Simulation summary

DFT (PBEsol) gives orthorhombic perovskite barium titanate (under biaxial strain of +2.4% in the (100) plane) a lowest optical phonon at the zone centre (negative if imaginary) of 151.4 cm⁻¹.
Tersoff (force field) gives GeSi3 (P-4m2) (+1.2% biaxial strain in the (100) plane) a lowest optical phonon at the zone centre (negative if imaginary) of 208.9 cm⁻¹.
EAM (force field) predicts that L10 AuCu (No. 123) (under biaxial strain of +1% in the (001) plane) has a lowest optical phonon at the zone centre (negative if imaginary) of 149.3 cm⁻¹.
Experimentally, unstrained TiO2 (P42/mnm) has an electronic permittivity of 6.34 (average over crystal directions). Experimentally, unstrained TiO2 (phase not stated) has a refractive index of 2.555 (single crystal, at 690.7 nm, 298 K). DFT (PBE) gives titanium dioxide (TiO₂) (No. 141) (in the HfO₂ lattice) a lowest optical phonon at the zone centre (negative if imaginary) of -296.1 cm⁻¹, a mean electronic relative permittivity of 7.210 and a long-wavelength refractive index (mean over directions) of 2.685.